Formula & Symmetry & Method & Volume [Å³ per atom] & expt. \\
\hline
triclinic SiCO4 & P1 & MACE-MPA-0 (machine-learned potential) & 12.5 & - \\
CoCu2 & Fm-3m & MEAM (force field) & 14.0 & - \\
orthorhombic NiCrO4 (nickel(II) chromate) & Cmcm & MACE-MPA-0 (machine-learned potential) & 12.3 & volume 11.51 Å³/atom (diffraction) \\
VNbO4 & Imm2 & PBEsol & 17.5 & - \\